{"formula": "FeV2O4", "sg": "I4_1/a", "case": "(101) face, a half-occupied layer of V termination above Fe", "xc": "r2SCAN+U", "site-projected magnetic moment of the outermost V atoms [μB]": 1.99, "site-projected magnetic moment of the outermost Fe atoms [μB]": 3.21}
{"formula": "Sc4GeS2", "sg": "Cmcm", "case": "As in dilute solid solution", "xc": "DFT (r2SCAN)", "remark": "it replaces Ge", "heat of solution ΔH_sol at the solubility limit [eV]": -0.17, "volume change [Å³ per solute atom]": -1.2}
{"formula": "BaSb2B4O12", "sg": "C2/c", "case": "(10-1) face, a half-occupied layer of O termination above a half-occupied layer of O, B, a half-occupied layer of O, O, O, a half-occupied layer of O and B", "xc": "DFT (r2SCAN)", "outward relaxation of surface O atoms relative to the slab center [Å]": -1.68}
{"formula": "Ba2InO3F", "sg": "P4/nmm", "case": "(001) surface, ending in F over Ba", "xc": "DFT (r2SCAN)", "outward relaxation of surface F atoms relative to the slab center [Å]": -0.13}
{"formula": "YCuOSe", "sg": "P4/nmm", "case": "point defect V_O", "xc": "r2SCAN with HSE06 band edges", "remark": "further charges may be stable", "number of unpaired electrons (q = +2)": 0.00, "number of unpaired electrons (q = +1)": 1, "number of unpaired electrons (q = 0)": 0.00}
{"formula": "Y5PtBi2", "sg": "Pnma", "case": "(100) face, Y termination above Y and 2 Bi", "xc": "r2SCAN+rVV10", "work function [eV]": 3.3}
{"formula": "clinoenstatite (magnesium metasilicate)", "sg": "P2_1/c", "xc": "DFT (r2SCAN)", "heat of formation [eV/atom]": -3.1, "measured": "formation enthalpy = -1550 kJ/mol (298 K, Kubaschewski's thermochemical tables)"}
{"formula": "low quartz (silicon(IV) oxide)", "case": "(01-11) face, O termination above Si, from the bulk band edges", "xc": "hybrid DFT (HSE06)", "E_vac − E_VBM [eV]": 9.2, "measured": "SiO2 (amorphous): ionisation energy = 9.4 eV"}
{"formula": "Fe0.5Cr1.5B", "sg": "I4/mcm", "case": "substitutionally disordered alloy", "xc": "DFT (r2SCAN)", "volume [Å³ per atom]": 9}
{"formula": "Ni3PtSi2", "sg": "P4mm", "case": "(111) face, Si termination above Ni", "xc": "DFT (r2SCAN)", "work function [eV]": 5.0}
{"formula": "hydrogen iodate", "sg": "P2_12_12_1", "case": "point defect V_O^{0}, 4a position, fractional coordinates 0.07, 0.97, 0.26, oxygen-rich environment", "xc": "r2SCAN+rVV10", "unrelaxed defect formation energy [eV]": 2.02, "net moment change [μB]": 0.0}
{"formula": "Bi0.5Sc0.5FeO3", "sg": "R3c", "case": "random alloy", "xc": "r2SCAN+U", "volume [Å³ per atom]": 12}
{"formula": "chromium orthoborate", "sg": "R-3c", "case": "(01-18) face, O termination above CrBO", "xc": "r2SCAN+U", "site-projected magnetic moment of the outermost Cr atoms [μB]": 2.33}
{"formula": "hexagonal perovskite Ba5Ta4O15", "case": "point defect Ta_i", "xc": "hybrid DFT (HSE06)", "remark": "further charges may be stable", "E(5+/3+) - E_VBM [eV]": 3.32, "E_CBM - E(5+/3+) [eV]": 1.21}
{"formula": "YPS4", "sg": "I41/acd", "case": "Ca on Y's site, site 8a at 0 0.25 0.38", "xc": "r2SCAN with HSE06 band edges", "E_ZPL (electron capture, initial charge 0) [eV]": 2.59, "E_rel (e⁻ capture at q = 0) [eV]": 0.75, "mean phonon energy Eph for capture of an electron by the 0 charge state [meV]": 36, "S (Huang–Rhys, lower bound) for e⁻ capture at q = 0": 20.5, "classical ΔEb for nonradiative electron capture at charge 0 [eV]": 1.14, "peak photon energy emitted if electron capture by the 0 charge state is radiative [eV]": 1.84}
{"formula": "PuRuB2", "sg": "Pnma", "case": "(100) face, Ru termination above 2 B", "xc": "DFT (r2SCAN)", "γ_surf [J/m²]": 2.3}
{"formula": "ZnSn2O5", "sg": "Cmcm", "case": "point defect Al_Sn", "xc": "r2SCAN with HSE06 band edges", "300 K emission peak width (FWHM) for capture of a CBM electron by the 0 charge state [eV]": 0.63}
{"formula": "Fe4CoGa2", "sg": "R-3m", "case": "point defect V_Fe^{0}, Fe-rich growth conditions, 6c site at fractional coordinates (0, 0, 0.43)", "xc": "DFT (r2SCAN)", "E_f [eV]": 0.8}
{"formula": "wurtzite zinc monoxide", "sg": "P6_3mc", "case": "H_i-H_i", "xc": "DFT (r2SCAN)", "E(2+/0) - E_VBM [eV]": 1.35}
{"formula": "wurtzite-derived Mg2SbN3", "sg": "Cmc21", "case": "Sb on N's site, site 8b at 0.16 0.17 0.39", "xc": "r2SCAN with HSE06 band edges", "remark": "further charges may be stable", "E_CBM - E(+/0) [eV]": 1.14}
{"formula": "AgInAl4Te8", "sg": "C2", "case": "(001) face, Te termination above Al, Te, Te and InAl, from the bulk band edges", "xc": "r2SCAN+rVV10", "E_vac − E_VBM [eV]": 5.2}
{"formula": "zinc telluride", "case": "Br diffusing interstitially, zinc-blende, singly positive", "xc": "RPA+ on HSE06's orbitals", "remark": "The final single points moved r2SCAN's barrier by -0.15 eV, so it depends on the k-points, or on which electronic state a run finds; this method missed its lab check", "barrier to long-range migration in 3D [eV]": 0.53}
{"formula": "MnAl4", "sg": "Cm", "case": "(001) surface, ending in 2 Al over Al and, on the other side, ending in 2 Al over 2 Al and Mn", "xc": "DFT (r2SCAN)", "mean E_surf [J/m²]": 1.46, "average isotropic surface stress (positive = tensile) [N/m]": 1.2}
{"formula": "CuGa2AsS2", "sg": "I-4m2", "case": "point defect Ga_Cu, at the chemical potential limit most favorable to the defect", "xc": "r2SCAN with HSE06 band edges", "formation energy at the VBM for charge state +2 [eV]": -0.48, "formation energy at the VBM for charge state +1 [eV]": 0.61, "formation energy at the VBM for charge state 0 [eV]": 1.76}